{"formula": "rock salt SnTe", "xc": "HISS", "computed HISS band gap [eV]": 0.26, "computed Eg^dir − Eg (HISS) [eV]": 0.00, "measured": "band gap = 0.18 eV (NaCl type, 300 K)"}
{"formula": "monoclinic SrLu2Te4", "sg": "C2/m", "xc": "HISS", "computed HISS band gap [eV]": 1.84, "computed Eg^dir − Eg (HISS) [eV]": 0.22}
{"formula": "triclinic As3S6I", "sg": "P-1", "xc": "HISS", "computed HISS band gap [eV]": 2.77, "computed Eg^dir − Eg (HISS) [eV]": 0.00}
{"formula": "CsGeI3", "sg": "R3m", "xc": "HISS", "computed HISS band gap [eV]": 1.26, "computed Eg^dir − Eg (HISS) [eV]": 0.00, "measured": "band gap = 1.74 eV (300 K, band-edge photoluminescence peak)"}
{"formula": "half-Heusler LiMgSb", "xc": "HISS", "computed HISS band gap [eV]": 1.87, "computed Eg^dir − Eg (HISS) [eV]": 0.96}